Relaxed structures from a DFT study of interstitial Ag in MoSe2 (P63/mmc)

They can include metastable forms and reference structures, such as a clean host or a free molecule. Learned potentials proposed many of the starting structures, and made any amorphous part.

A periodic cell (AgMo18Se36, charge +1), relaxed in r2SCAN+rVV10:
55
Lattice="9.916 0 0 4.958 8.5875 0 0 0 13.0926" pbc="T T T"
Se 4.961 0.969 1.713
Se 3.314 3.82 1.713
Se 6.607 3.82 1.714
Se 9.918 3.817 1.707
Se 8.26 6.688 1.707
Se 11.577 6.689 1.706
Se 1.684 0.978 1.77
Se 8.233 0.982 1.772
Se 4.962 6.643 1.773
Mo 3.325 1.922 3.389
Mo 6.586 1.923 3.392
Mo 9.914 1.922 3.396
Mo 4.955 4.745 3.393
Mo 8.26 4.773 3.365
Mo 11.569 4.772 3.363
Mo 6.619 7.629 3.396
Mo 9.915 7.638 3.362
Mo 13.209 7.629 3.395
Se 1.663 0.964 5.04
Se 4.958 0.952 5.04
Se 8.256 0.963 5.041
Se 3.299 3.823 5.041
Se 6.621 3.826 5.043
Se 9.918 3.834 5.028
Se 4.959 6.673 5.042
Se 8.277 6.679 5.027
Se 11.559 6.678 5.027
Se 9.915 1.915 8.044
Se 8.252 4.761 8.043
Se 11.574 4.764 8.045
Se 6.618 7.624 8.045
Se 9.915 7.635 8.046
Se 13.21 7.623 8.046
Se 3.316 1.91 8.059
Se 6.596 1.909 8.058
Se 4.955 4.754 8.058
Mo 4.959 0.95 9.724
Mo 1.665 0.958 9.691
Mo 8.255 0.96 9.69
Mo 3.304 3.816 9.722
Mo 6.613 3.815 9.721
Mo 9.918 3.842 9.694
Mo 4.961 6.665 9.69
Mo 8.287 6.665 9.694
Mo 11.548 6.665 9.698
Se 9.913 1.944 11.313
Se 6.642 7.607 11.315
Se 13.19 7.61 11.315
Se 3.297 1.899 11.38
Se 6.614 1.899 11.379
Se 4.956 4.77 11.379
Se 8.266 4.767 11.373
Se 11.559 4.768 11.373
Se 9.912 7.619 11.373
Ag 14.869 8.586 13.091

A periodic cell (AgMo18Se36, charge -1), relaxed in r2SCAN+rVV10:
55
Lattice="9.916 0 0 4.958 8.5875 0 0 0 13.0926" pbc="T T T"
Se 4.966 0.976 1.714
Se 3.326 3.817 1.718
Se 6.595 3.814 1.732
Se 9.915 3.815 1.707
Se 8.257 6.684 1.71
Se 11.567 6.684 1.716
Se 1.694 0.981 1.756
Se 8.232 0.974 1.762
Se 4.954 6.651 1.757
Mo 3.338 1.927 3.411
Mo 6.588 1.919 3.418
Mo 9.917 1.916 3.391
Mo 4.953 4.758 3.42
Mo 8.258 4.766 3.369
Mo 11.574 4.752 3.367
Mo 6.615 7.637 3.392
Mo 13.213 7.633 3.398
Mo 9.901 7.654 3.37
Se 1.661 0.965 5.048
Se 9.917 3.828 5.027
Se 8.272 6.674 5.032
Se 11.549 6.671 5.026
Se 4.961 0.95 5.061
Se 8.267 0.96 5.054
Se 3.305 3.827 5.062
Se 6.617 3.827 5.058
Se 4.964 6.69 5.055
Se 9.91 1.897 8.031
Se 8.256 4.76 8.028
Se 11.568 4.76 8.024
Se 6.606 7.627 8.031
Se 9.912 7.637 8.025
Se 13.213 7.622 8.038
Se 3.325 1.917 8.06
Se 6.601 1.913 8.054
Se 4.957 4.76 8.059
Mo 4.972 0.934 9.716
Mo 1.661 0.954 9.688
Mo 8.259 0.951 9.694
Mo 3.299 3.835 9.719
Mo 6.615 3.822 9.717
Mo 9.92 3.829 9.666
Mo 4.958 6.672 9.695
Mo 8.285 6.669 9.668
Mo 11.535 6.66 9.675
Se 9.921 1.935 11.329
Se 6.643 7.615 11.324
Se 13.18 7.607 11.329
Se 3.307 1.903 11.37
Se 6.616 1.903 11.376
Se 4.958 4.773 11.379
Se 8.278 4.773 11.354
Se 11.547 4.77 11.368
Se 9.908 7.612 11.372
Ag 14.872 8.587 13.09

A periodic cell (AgMo18Se36, atomic moments summing to 0.9 μB), relaxed in r2SCAN+rVV10:
55
Lattice="9.916 0 0 4.958 8.5875 0 0 0 13.0926" pbc="T T T"
Se 4.964 0.972 1.715
Se 3.32 3.819 1.716
Se 6.601 3.817 1.722
Se 9.916 3.816 1.707
Se 8.258 6.686 1.708
Se 11.572 6.687 1.71
Se 1.689 0.98 1.763
Se 8.232 0.978 1.767
Se 4.958 6.648 1.765
Mo 3.331 1.925 3.4
Mo 6.588 1.922 3.405
Mo 9.915 1.919 3.393
Mo 4.955 4.75 3.406
Mo 8.26 4.77 3.366
Mo 11.571 4.764 3.365
Mo 6.617 7.633 3.394
Mo 9.909 7.643 3.365
Mo 13.21 7.631 3.396
Se 1.662 0.965 5.044
Se 4.96 0.95 5.05
Se 8.261 0.962 5.048
Se 9.917 3.831 5.027
Se 4.961 6.681 5.047
Se 8.275 6.677 5.029
Se 11.554 6.674 5.027
Se 3.301 3.826 5.051
Se 6.62 3.827 5.05
Se 9.912 1.907 8.039
Se 8.254 4.761 8.036
Se 11.572 4.762 8.035
Se 6.612 7.626 8.038
Se 9.914 7.637 8.036
Se 13.212 7.623 8.042
Se 3.32 1.913 8.059
Se 6.599 1.911 8.057
Se 4.956 4.757 8.059
Mo 4.965 0.944 9.72
Mo 1.664 0.957 9.69
Mo 8.256 0.954 9.692
Mo 3.303 3.824 9.721
Mo 6.614 3.817 9.72
Mo 9.919 3.837 9.68
Mo 4.959 6.669 9.693
Mo 8.286 6.666 9.681
Mo 11.542 6.663 9.686
Se 9.917 1.939 11.322
Se 6.642 7.61 11.32
Se 13.185 7.608 11.322
Se 3.302 1.901 11.376
Se 6.615 1.901 11.378
Se 4.957 4.772 11.379
Se 8.272 4.77 11.364
Se 11.554 4.769 11.37
Se 9.91 7.615 11.371
Ag 14.872 8.586 13.09

A periodic cell (AgMo18Se36, charge +1), relaxed in r2SCAN+rVV10 with forces of up to 0.16 eV/Å left:
55
Lattice="9.916 0 0 4.958 8.5875 0 0 0 13.0926" pbc="T T T"
Se 1.647 0.987 1.477
Se 4.963 0.987 1.459
Se 8.282 0.989 1.475
Se 9.925 3.849 1.458
Se 3.305 3.861 1.459
Se 6.628 3.863 1.461
Se 4.967 6.73 1.474
Se 8.264 6.726 1.458
Se 11.586 6.726 1.459
Mo 3.298 1.938 3.106
Mo 6.624 1.935 3.105
Mo 9.919 1.948 3.138
Mo 4.96 4.821 3.104
Mo 8.295 4.823 3.106
Mo 11.551 4.82 3.107
Mo 9.92 7.646 3.106
Mo 6.616 7.667 3.138
Mo 13.228 7.67 3.137
Se 4.964 0.949 4.73
Se 3.277 3.879 4.728
Se 6.661 3.881 4.721
Se 1.666 0.998 4.795
Se 8.265 0.998 4.795
Se 9.927 3.867 4.785
Se 4.967 6.713 4.795
Se 8.281 6.718 4.785
Se 11.572 6.718 4.785
Ag 5.005 2.931 6.486
Se 3.259 1.898 8.236
Se 9.899 1.909 8.19
Se 8.238 4.773 8.18
Se 11.558 4.775 8.182
Se 6.587 7.644 8.19
Se 9.899 7.646 8.182
Se 13.212 7.645 8.191
Se 6.631 1.884 8.252
Se 4.933 4.83 8.258
Mo 9.902 3.828 9.837
Mo 8.249 6.69 9.837
Mo 11.558 6.691 9.84
Mo 1.624 0.956 9.862
Mo 4.944 0.953 9.87
Mo 8.276 0.951 9.87
Mo 3.281 3.833 9.871
Mo 6.61 3.834 9.872
Mo 4.945 6.724 9.873
Se 3.281 1.911 11.514
Se 6.603 1.911 11.516
Se 9.905 1.925 11.513
Se 4.942 4.789 11.517
Se 8.259 4.785 11.501
Se 11.541 4.784 11.501
Se 6.606 7.642 11.515
Se 9.899 7.628 11.499
Se 13.196 7.638 11.521

A periodic cell (AgMo38Se76, charge -1), relaxed in r2SCAN+rVV10:
115
Lattice="-11.5687 -8.5875 0 -13.2214 5.725 0 -6.6107 0 -13.0926" pbc="T T T"
Se -23.139 -1.899 -11.454
Se -16.521 -1.919 -11.452
Se -13.206 -1.898 -11.452
Se -14.884 0.968 -11.454
Se -24.799 -4.756 -11.441
Se -21.491 -4.772 -11.426
Se -18.178 -4.789 -11.425
Se -14.861 -4.77 -11.442
Se -26.442 -1.889 -11.427
Se -19.829 -1.915 -11.444
Se -9.895 -1.891 -11.424
Se -24.776 0.967 -11.443
Se -21.476 0.956 -11.431
Se -18.187 0.955 -11.431
Se -11.567 0.97 -11.437
Se -16.545 3.834 -11.425
Se -16.486 -7.609 -11.35
Se -8.299 0.976 -11.348
Se -19.834 3.783 -11.347
Mo -26.451 -3.803 -9.772
Mo -23.143 -3.796 -9.781
Mo -19.831 -3.817 -9.773
Mo -16.514 -3.822 -9.778
Mo -13.218 -3.806 -9.784
Mo -21.49 -0.957 -9.783
Mo -18.172 -0.96 -9.786
Mo -24.778 -0.944 -9.779
Mo -14.872 -0.944 -9.798
Mo -11.563 -0.935 -9.776
Mo -23.129 1.916 -9.772
Mo -16.531 1.913 -9.777
Mo -13.23 1.912 -9.788
Mo -18.182 -6.665 -9.721
Mo -14.834 -6.639 -9.725
Mo -8.271 -0.952 -9.714
Mo -19.833 1.876 -9.725
Mo -9.954 1.929 -9.726
Mo -18.175 4.767 -9.717
Se -16.506 -7.616 -8.071
Se -11.566 -4.76 -8.122
Se -21.498 -4.741 -8.099
Se -18.174 -4.744 -8.1
Se -14.855 -4.734 -8.094
Se -26.413 -1.901 -8.099
Se -23.136 -1.901 -8.117
Se -19.826 -1.905 -8.126
Se -16.513 -1.905 -8.132
Se -13.222 -1.894 -8.13
Se -9.939 -1.911 -8.094
Se -21.499 0.934 -8.101
Se -18.162 0.929 -8.105
Se -14.877 0.954 -8.129
Se -11.601 0.959 -8.099
Se -8.28 0.973 -8.066
Se -19.835 3.798 -8.061
Se -16.509 3.806 -8.095
Se -13.225 3.822 -8.128
Se -18.176 -6.684 -4.965
Se -14.892 -6.668 -4.998
Se -11.566 -6.66 -5.032
Se -23.12 -3.835 -5.027
Se -19.799 -3.821 -4.993
Se -16.524 -3.817 -4.963
Se -13.238 -3.792 -4.988
Se -9.901 -3.796 -4.992
Se -21.461 -0.951 -4.998
Se -18.178 -0.968 -4.962
Se -14.887 -0.958 -4.96
Se -11.575 -0.957 -4.967
Se -8.264 -0.962 -4.976
Se -4.988 -0.961 -4.994
Se -19.834 1.897 -4.971
Se -16.546 1.871 -4.999
Se -13.226 1.882 -4.993
Se -9.902 1.878 -4.993
Se -14.894 4.753 -5.021
Mo -13.225 -7.629 -3.376
Mo -21.447 -4.791 -3.366
Mo -11.568 -4.738 -3.367
Mo -23.129 -1.911 -3.378
Mo -16.566 3.776 -3.368
Mo -13.219 3.802 -3.372
Mo -18.17 -4.775 -3.305
Mo -14.87 -4.776 -3.316
Mo -8.271 -4.778 -3.321
Mo -19.837 -1.928 -3.316
Mo -16.529 -1.918 -3.295
Mo -13.229 -1.903 -3.306
Mo -9.911 -1.906 -3.31
Mo -6.622 -1.919 -3.314
Mo -18.182 0.943 -3.309
Mo -8.257 0.934 -3.312
Mo -4.95 0.94 -3.321
Mo -14.886 0.959 -3.315
Mo -11.569 0.955 -3.32
Se -14.855 -6.697 -1.668
Se -11.566 -6.646 -1.745
Se -23.102 -3.838 -1.744
Se -19.833 -3.833 -1.655
Se -13.214 -3.817 -1.662
Se -9.925 -3.819 -1.662
Se -21.505 -0.971 -1.669
Se -4.958 -0.974 -1.665
Se -16.539 1.907 -1.651
Se -13.223 1.927 -1.668
Se -9.909 1.91 -1.667
Se -6.601 1.893 -1.652
Se -14.914 4.746 -1.743
Se -16.517 -3.831 -1.639
Se -6.624 -3.829 -1.65
Se -18.194 -0.965 -1.641
Se -8.262 -0.964 -1.639
Se -14.879 -0.943 -1.641
Se -11.572 -0.947 -1.649
Ag -0.001 0 0

A periodic cell (AgMo38Se76, atomic moments summing to 0.8 μB), relaxed in r2SCAN+rVV10:
115
Lattice="-11.5687 -8.5875 0 -13.2214 5.725 0 -6.6107 0 -13.0926" pbc="T T T"
Se -24.8 -4.759 -11.438
Se -21.492 -4.769 -11.425
Se -18.178 -4.788 -11.421
Se -14.86 -4.768 -11.434
Se -26.439 -1.893 -11.426
Se -23.137 -1.902 -11.448
Se -19.83 -1.917 -11.439
Se -16.523 -1.919 -11.446
Se -13.209 -1.898 -11.446
Se -9.898 -1.893 -11.421
Se -18.185 0.949 -11.427
Se -24.777 0.966 -11.438
Se -21.478 0.952 -11.428
Se -14.885 0.965 -11.446
Se -11.571 0.969 -11.432
Se -16.544 3.831 -11.422
Se -16.486 -7.608 -11.342
Se -8.3 0.978 -11.341
Se -19.833 3.777 -11.34
Mo -26.448 -3.806 -9.77
Mo -23.142 -3.801 -9.778
Mo -19.831 -3.818 -9.77
Mo -16.517 -3.819 -9.773
Mo -13.216 -3.803 -9.78
Mo -21.488 -0.957 -9.779
Mo -18.171 -0.96 -9.78
Mo -24.778 -0.946 -9.777
Mo -14.872 -0.948 -9.791
Mo -11.565 -0.939 -9.773
Mo -23.129 1.915 -9.769
Mo -16.532 1.911 -9.772
Mo -13.23 1.913 -9.782
Mo -18.179 -6.662 -9.715
Mo -14.832 -6.645 -9.726
Mo -8.273 -0.955 -9.712
Mo -19.832 1.869 -9.725
Mo -9.954 1.933 -9.727
Mo -18.171 4.766 -9.713
Se -16.505 -7.617 -8.069
Se -11.565 -4.761 -8.119
Se -21.497 -4.743 -8.095
Se -18.175 -4.746 -8.093
Se -14.855 -4.738 -8.094
Se -26.413 -1.903 -8.096
Se -23.136 -1.903 -8.115
Se -19.828 -1.907 -8.12
Se -16.516 -1.907 -8.123
Se -13.222 -1.895 -8.122
Se -9.937 -1.912 -8.091
Se -21.499 0.933 -8.096
Se -18.164 0.929 -8.098
Se -14.878 0.953 -8.123
Se -11.599 0.959 -8.097
Se -8.282 0.971 -8.066
Se -19.834 3.795 -8.063
Se -16.51 3.806 -8.092
Se -13.225 3.821 -8.121
Se -18.176 -6.683 -4.971
Se -14.891 -6.668 -5.001
Se -11.566 -6.657 -5.029
Se -23.118 -3.833 -5.026
Se -19.801 -3.821 -4.995
Se -16.522 -3.815 -4.969
Se -13.236 -3.791 -4.995
Se -9.901 -3.796 -4.996
Se -21.463 -0.951 -5.001
Se -18.178 -0.967 -4.97
Se -14.884 -0.956 -4.969
Se -11.572 -0.956 -4.973
Se -8.264 -0.959 -4.977
Se -4.987 -0.959 -4.996
Se -19.835 1.898 -4.974
Se -16.545 1.875 -4.999
Se -13.226 1.884 -4.999
Se -9.903 1.88 -4.997
Se -14.895 4.755 -5.023
Mo -13.23 -7.628 -3.38
Mo -21.446 -4.795 -3.365
Mo -11.569 -4.731 -3.367
Mo -23.127 -1.908 -3.381
Mo -16.569 3.782 -3.367
Mo -13.221 3.8 -3.378
Mo -18.17 -4.775 -3.31
Mo -14.868 -4.773 -3.32
Mo -8.271 -4.778 -3.323
Mo -19.835 -1.924 -3.319
Mo -16.528 -1.915 -3.301
Mo -13.229 -1.902 -3.312
Mo -9.912 -1.906 -3.313
Mo -6.622 -1.916 -3.315
Mo -18.185 0.941 -3.312
Mo -8.259 0.939 -3.314
Mo -4.953 0.944 -3.322
Mo -14.884 0.957 -3.319
Mo -11.569 0.955 -3.323
Se -11.567 -6.64 -1.752
Se -23.1 -3.84 -1.751
Se -14.914 4.745 -1.751
Se -14.856 -6.693 -1.671
Se -19.829 -3.831 -1.661
Se -13.215 -3.811 -1.665
Se -9.923 -3.814 -1.664
Se -6.623 -3.828 -1.654
Se -21.502 -0.969 -1.671
Se -4.961 -0.97 -1.667
Se -11.571 -0.946 -1.653
Se -16.54 1.906 -1.659
Se -13.222 1.925 -1.672
Se -9.908 1.907 -1.667
Se -6.6 1.897 -1.654
Se -16.516 -3.827 -1.646
Se -18.191 -0.965 -1.646
Se -8.263 -0.96 -1.644
Se -14.877 -0.943 -1.646
Ag -0.001 -0.001 0

A periodic cell (AgMo38Se76, charge +1), relaxed in r2SCAN+rVV10:
115
Lattice="-11.5687 -8.5875 0 -13.2214 5.725 0 -6.6107 0 -13.0926" pbc="T T T"
Se -24.801 -4.761 -11.437
Se -21.493 -4.766 -11.427
Se -18.178 -4.787 -11.419
Se -14.861 -4.765 -11.428
Se -26.436 -1.897 -11.427
Se -23.137 -1.905 -11.444
Se -19.83 -1.918 -11.437
Se -16.524 -1.918 -11.443
Se -13.211 -1.896 -11.443
Se -9.899 -1.894 -11.42
Se -21.481 0.948 -11.427
Se -18.183 0.945 -11.428
Se -24.779 0.965 -11.437
Se -14.886 0.963 -11.443
Se -11.576 0.967 -11.429
Se -16.544 3.829 -11.419
Se -16.487 -7.608 -11.335
Se -8.301 0.98 -11.335
Se -19.833 3.774 -11.334
Mo -26.447 -3.809 -9.769
Mo -23.142 -3.806 -9.778
Mo -19.832 -3.818 -9.769
Mo -16.521 -3.817 -9.77
Mo -13.214 -3.801 -9.779
Mo -21.487 -0.959 -9.778
Mo -18.173 -0.962 -9.778
Mo -14.874 -0.95 -9.787
Mo -24.78 -0.948 -9.778
Mo -11.566 -0.943 -9.772
Mo -23.131 1.915 -9.769
Mo -16.534 1.909 -9.771
Mo -13.233 1.913 -9.779
Mo -18.178 -6.66 -9.712
Mo -14.834 -6.652 -9.736
Mo -8.277 -0.958 -9.712
Mo -19.832 1.864 -9.735
Mo -9.955 1.935 -9.736
Mo -18.167 4.765 -9.711
Se -16.503 -7.617 -8.073
Se -11.566 -4.762 -8.119
Se -21.497 -4.745 -8.099
Se -18.175 -4.745 -8.09
Se -14.856 -4.741 -8.1
Se -26.414 -1.903 -8.099
Se -23.136 -1.904 -8.117
Se -19.83 -1.908 -8.119
Se -16.518 -1.907 -8.12
Se -13.223 -1.895 -8.121
Se -9.936 -1.912 -8.091
Se -21.498 0.934 -8.099
Se -18.166 0.929 -8.098
Se -14.879 0.951 -8.122
Se -11.598 0.96 -8.1
Se -8.285 0.971 -8.072
Se -19.833 3.791 -8.071
Se -16.51 3.806 -8.091
Se -13.224 3.821 -8.119
Se -18.176 -6.683 -4.973
Se -14.891 -6.668 -5.001
Se -11.567 -6.653 -5.021
Se -23.115 -3.833 -5.021
Se -19.802 -3.822 -4.992
Se -16.521 -3.813 -4.971
Se -13.234 -3.791 -4.994
Se -9.903 -3.796 -4.993
Se -21.464 -0.95 -5.001
Se -18.177 -0.967 -4.971
Se -14.883 -0.956 -4.972
Se -11.571 -0.955 -4.974
Se -8.264 -0.958 -4.975
Se -4.986 -0.959 -4.993
Se -19.835 1.9 -4.973
Se -16.544 1.878 -4.993
Se -13.225 1.883 -5.002
Se -9.904 1.883 -4.993
Se -14.898 4.754 -5.02
Mo -13.234 -7.627 -3.381
Mo -21.446 -4.797 -3.356
Mo -11.569 -4.727 -3.357
Mo -23.124 -1.904 -3.381
Mo -16.567 3.789 -3.357
Mo -13.222 3.797 -3.381
Mo -18.167 -4.775 -3.313
Mo -14.867 -4.771 -3.322
Mo -8.269 -4.777 -3.323
Mo -19.834 -1.919 -3.32
Mo -16.527 -1.912 -3.305
Mo -13.228 -1.9 -3.314
Mo -9.913 -1.903 -3.314
Mo -6.62 -1.914 -3.315
Mo -18.186 0.939 -3.313
Mo -8.259 0.944 -3.315
Mo -4.953 0.947 -3.324
Mo -14.88 0.955 -3.322
Mo -11.569 0.956 -3.323
Se -11.568 -6.636 -1.758
Se -23.1 -3.841 -1.757
Se -14.914 4.745 -1.759
Se -14.856 -6.691 -1.674
Se -19.824 -3.829 -1.663
Se -13.217 -3.807 -1.664
Se -9.92 -3.811 -1.665
Se -6.621 -3.827 -1.655
Se -21.502 -0.968 -1.673
Se -4.964 -0.965 -1.666
Se -11.57 -0.945 -1.655
Se -16.539 1.902 -1.665
Se -13.223 1.925 -1.674
Se -9.908 1.904 -1.665
Se -6.599 1.899 -1.655
Se -16.514 -3.825 -1.649
Se -18.189 -0.966 -1.649
Se -8.264 -0.957 -1.648
Se -14.876 -0.944 -1.649
Ag -0.003 -0.001 0

A periodic cell (AgMo38Se76, charge +1), relaxed in r2SCAN+rVV10:
115
Lattice="-11.5687 -8.5875 0 -13.2214 5.725 0 -6.6107 0 -13.0926" pbc="T T T"
Se -14.888 -4.746 -11.566
Se -26.433 -1.925 -11.567
Se -24.758 0.979 -11.568
Se -16.535 -7.632 -11.547
Se -24.767 -4.787 -11.539
Se -21.481 -4.764 -11.517
Se -18.2 -4.756 -11.538
Se -23.11 -1.909 -11.548
Se -19.826 -1.893 -11.52
Se -16.532 -1.872 -11.539
Se -13.212 -1.875 -11.548
Se -9.891 -1.87 -11.54
Se -21.447 0.969 -11.542
Se -18.169 0.968 -11.522
Se -14.865 0.963 -11.52
Se -11.554 0.964 -11.517
Se -8.256 0.974 -11.518
Se -19.819 3.832 -11.52
Se -16.528 3.803 -11.54
Mo -18.167 -6.66 -9.868
Mo -14.877 -6.675 -9.927
Mo -26.432 -3.851 -9.902
Mo -23.134 -3.806 -9.868
Mo -19.835 -3.802 -9.86
Mo -16.557 -3.781 -9.902
Mo -13.212 -3.789 -9.927
Mo -24.768 -0.951 -9.928
Mo -21.48 -0.936 -9.87
Mo -18.175 -0.933 -9.86
Mo -14.866 -0.947 -9.869
Mo -11.555 -0.947 -9.868
Mo -8.247 -0.931 -9.86
Mo -23.087 1.945 -9.905
Mo -19.813 1.923 -9.86
Mo -16.52 1.912 -9.86
Mo -13.207 1.909 -9.859
Mo -9.907 1.921 -9.852
Mo -18.163 4.784 -9.869
Se -14.903 -4.739 -8.303
Se -11.519 -4.736 -8.307
Se -26.434 -1.941 -8.303
Se -16.5 -7.611 -8.22
Se -21.487 -4.753 -8.196
Se -18.178 -4.749 -8.211
Se -23.145 -1.886 -8.22
Se -19.834 -1.889 -8.201
Se -16.527 -1.894 -8.211
Se -13.211 -1.916 -8.22
Se -9.894 -1.893 -8.212
Se -21.469 0.976 -8.212
Se -18.17 0.967 -8.193
Se -14.864 0.954 -8.2
Se -11.557 0.953 -8.195
Se -8.243 0.975 -8.196
Se -19.812 3.837 -8.201
Se -16.513 3.82 -8.211
Se -13.215 3.817 -8.21
Ag -13.197 -5.706 -6.547
Se -18.195 -6.702 -4.883
Se -23.138 -3.834 -4.88
Se -19.832 -3.838 -4.892
Se -16.52 -3.841 -4.873
Se -9.945 -3.842 -4.872
Se -21.487 -0.979 -4.881
Se -18.178 -0.974 -4.896
Se -14.88 -0.956 -4.881
Se -11.584 -0.959 -4.879
Se -8.286 -0.976 -4.892
Se -4.98 -0.971 -4.884
Se -19.853 1.885 -4.897
Se -16.538 1.906 -4.897
Se -13.232 1.906 -4.891
Se -9.927 1.893 -4.899
Se -14.885 4.775 -4.873
Se -14.919 -6.714 -4.795
Se -11.541 -6.718 -4.786
Se -13.234 -3.782 -4.783
Mo -13.233 -7.664 -3.166
Mo -21.489 -4.794 -3.232
Mo -18.186 -4.791 -3.224
Mo -14.899 -4.779 -3.165
Mo -11.567 -4.778 -3.164
Mo -8.277 -4.792 -3.224
Mo -23.107 -1.948 -3.189
Mo -19.83 -1.925 -3.232
Mo -16.53 -1.922 -3.224
Mo -13.233 -1.873 -3.186
Mo -9.933 -1.924 -3.222
Mo -6.628 -1.933 -3.234
Mo -18.189 0.94 -3.241
Mo -11.575 0.948 -3.231
Mo -8.282 0.937 -3.233
Mo -5.005 0.918 -3.193
Mo -14.89 0.951 -3.232
Mo -16.542 3.807 -3.226
Mo -13.23 3.807 -3.223
Se -23.132 -3.856 -1.552
Se -19.838 -3.835 -1.573
Se -6.618 -3.837 -1.576
Se -21.464 -0.971 -1.553
Se -18.184 -0.962 -1.575
Se -8.276 -0.97 -1.573
Se -4.984 -0.991 -1.556
Se -14.899 -0.94 -1.551
Se -16.543 1.898 -1.575
Se -13.231 1.898 -1.572
Se -9.924 1.893 -1.57
Se -6.646 1.891 -1.554
Se -14.908 -6.707 -1.526
Se -11.556 -6.708 -1.526
Se -16.556 -3.82 -1.545
Se -13.234 -3.803 -1.524
Se -9.909 -3.821 -1.544
Se -11.566 -0.942 -1.55
Se -14.886 4.735 -1.545

A periodic cell (AgMo18Se36, charge +1), relaxed in r2SCAN+rVV10:
55
Lattice="9.916 0 0 4.958 8.5875 0 0 0 13.0926" pbc="T T T"
Ag 3.283 1.899 0.373
Se 8.262 0.963 1.742
Se 6.621 3.824 1.737
Se 9.914 3.821 1.734
Se 4.963 6.675 1.741
Se 8.265 6.678 1.733
Se 11.568 6.68 1.736
Se 1.498 0.867 1.767
Se 5.105 0.881 1.76
Se 3.314 3.982 1.76
Mo 3.3 1.904 3.337
Mo 6.633 1.925 3.415
Mo 9.883 1.923 3.417
Mo 4.984 4.781 3.414
Mo 8.267 4.773 3.391
Mo 11.543 4.785 3.408
Mo 6.606 7.597 3.416
Mo 9.917 7.603 3.408
Mo 13.217 7.63 3.399
Se 1.672 0.965 5.024
Se 4.938 0.965 5.021
Se 3.305 3.794 5.021
Se 8.26 0.949 5.071
Se 6.629 3.828 5.068
Se 9.91 3.826 5.067
Se 4.952 6.678 5.071
Se 8.268 6.672 5.066
Se 11.572 6.681 5.068
Se 3.307 1.909 8.03
Se 6.639 1.919 8.041
Se 9.888 1.915 8.041
Se 4.982 4.787 8.041
Se 11.545 4.787 8.04
Se 6.603 7.605 8.041
Se 9.92 7.604 8.04
Se 8.265 4.772 8.083
Se 13.219 7.631 8.081
Mo 1.605 0.926 9.657
Mo 5.014 0.924 9.659
Mo 8.266 0.965 9.726
Mo 6.607 3.815 9.723
Mo 9.929 3.812 9.722
Mo 3.308 3.881 9.659
Mo 4.969 6.675 9.725
Mo 8.266 6.694 9.722
Mo 11.56 6.674 9.723
Se 3.306 1.907 11.123
Se 6.6 1.898 11.374
Se 9.927 1.895 11.373
Se 4.946 4.765 11.374
Se 8.265 4.77 11.381
Se 11.579 4.766 11.376
Se 6.606 7.646 11.373
Se 9.919 7.642 11.376
Se 13.218 7.629 11.382

A periodic cell (AgMo18Se36, charge +1), relaxed in HSE06:
55
Lattice="9.916 0 0 4.958 8.5875 0 0 0 13.0926" pbc="T T T"
Se 4.96 0.968 1.735
Se 3.313 3.819 1.735
Se 6.606 3.819 1.735
Se 9.917 3.816 1.729
Se 8.259 6.687 1.728
Se 11.575 6.688 1.727
Se 1.683 0.977 1.791
Se 8.232 0.981 1.793
Se 4.961 6.642 1.795
Mo 3.325 1.923 3.389
Mo 6.586 1.923 3.392
Mo 9.914 1.922 3.396
Mo 4.956 4.745 3.393
Mo 8.26 4.773 3.365
Mo 11.569 4.772 3.363
Mo 6.619 7.629 3.396
Mo 9.915 7.638 3.362
Mo 13.209 7.629 3.395
Se 1.662 0.963 5.018
Se 4.956 0.951 5.019
Se 8.255 0.962 5.02
Se 3.298 3.822 5.02
Se 6.62 3.825 5.022
Se 9.917 3.833 5.006
Se 4.957 6.672 5.02
Se 8.276 6.678 5.006
Se 11.557 6.677 5.006
Se 3.317 1.911 8.08
Se 6.598 1.91 8.079
Se 9.916 1.916 8.066
Se 4.956 4.755 8.08
Se 8.254 4.762 8.065
Se 11.575 4.765 8.066
Se 6.619 7.625 8.066
Se 9.916 7.636 8.067
Se 13.212 7.624 8.068
Mo 4.959 0.95 9.724
Mo 1.665 0.958 9.691
Mo 8.254 0.96 9.69
Mo 3.304 3.816 9.722
Mo 6.613 3.814 9.721
Mo 9.918 3.842 9.694
Mo 4.96 6.665 9.69
Mo 8.287 6.664 9.694
Mo 11.548 6.665 9.698
Se 9.915 1.945 11.292
Se 6.643 7.608 11.293
Se 13.191 7.611 11.293
Se 3.298 1.9 11.358
Se 6.615 1.9 11.358
Se 4.957 4.771 11.357
Se 8.267 4.768 11.351
Se 11.56 4.769 11.351
Se 9.914 7.62 11.351
Ag 14.869 8.586 13.091

A periodic cell (AgMo18Se36, net moment 1 μB), relaxed in HSE06:
55
Lattice="9.916 0 0 4.958 8.5875 0 0 0 13.0926" pbc="T T T"
Se 4.962 0.971 1.736
Se 3.318 3.818 1.738
Se 6.6 3.816 1.744
Se 9.915 3.815 1.728
Se 8.257 6.685 1.729
Se 11.571 6.686 1.731
Se 1.688 0.979 1.785
Se 8.231 0.977 1.788
Se 4.957 6.647 1.787
Mo 3.331 1.925 3.4
Mo 6.588 1.922 3.405
Mo 9.915 1.919 3.393
Mo 4.955 4.75 3.406
Mo 8.26 4.77 3.366
Mo 11.571 4.764 3.365
Mo 6.617 7.634 3.394
Mo 9.909 7.644 3.365
Mo 13.21 7.631 3.396
Se 4.959 0.949 5.028
Se 1.661 0.964 5.023
Se 8.26 0.961 5.026
Se 3.3 3.825 5.029
Se 6.618 3.826 5.029
Se 9.916 3.83 5.005
Se 4.96 6.68 5.026
Se 8.273 6.676 5.008
Se 11.553 6.673 5.005
Se 3.321 1.914 8.081
Se 6.6 1.912 8.078
Se 9.914 1.908 8.06
Se 4.957 4.758 8.08
Se 8.255 4.761 8.057
Se 11.573 4.763 8.057
Se 6.613 7.627 8.06
Se 9.915 7.638 8.058
Se 13.213 7.624 8.064
Mo 4.965 0.944 9.72
Mo 1.663 0.957 9.69
Mo 8.256 0.954 9.692
Mo 3.303 3.824 9.721
Mo 6.613 3.817 9.72
Mo 9.918 3.837 9.68
Mo 4.959 6.669 9.693
Mo 8.286 6.665 9.681
Mo 11.542 6.662 9.686
Se 9.918 1.941 11.3
Se 8.273 4.771 11.342
Se 11.555 4.77 11.348
Se 6.643 7.611 11.298
Se 9.911 7.617 11.35
Se 13.186 7.609 11.301
Se 3.303 1.902 11.354
Se 6.617 1.902 11.357
Se 4.958 4.773 11.358
Ag 14.872 8.586 13.09
